Computed values

| crystal | symmetry | system | functional | volume [Å³ per atom] | measured |
|---|---|---|---|---|---|
| TiCoBi | F-43m, no. 216 | - | GGA-PBEsol | 17.5 | - |
| Al2GaN3 | Pm, no. 6 | - | GGA-PBEsol | 10.8 | - |
| WPt | Pmma, no. 51 | -2% (100) biaxial strain | r²SCAN | 14.9 | - |
| Hf2NbO6 | P-3m1, no. 164 | -3% (0001) biaxial strain | r²SCAN | 10.3 | - |
| titanium(IV) oxide | Fd-3m, no. 227 | at 3 GPa | MACE-MPA-0 (machine-learned potential) | 24.0 | TiO2 (P42/mnm) at ambient pressure: volume 10.41 Å³/atom (diffraction) |
| GeO2 | I41/amd | - | SCAN | 10.4 | GeO2 (P42/mnm): volume 9.26 Å³/atom (diffraction) |
| MnCoP | P-62m, no. 189 | - | PET-OMat-S (machine-learned potential) | 11.3 | MnCoP (Pnma): volume 11.64 Å³/atom (diffraction) |
| CoPd | Pm-3m, no. 221 | - | DFT-LDA | 12.5 | - |